Benchmark for TiNBr (Pmmn)

### Volume
| source | value | notes |
|---|---|---|
| lab | 18.26 Å³/atom | diffraction |
| DFT (PBE) | 21.12 Å³/atom | calculated |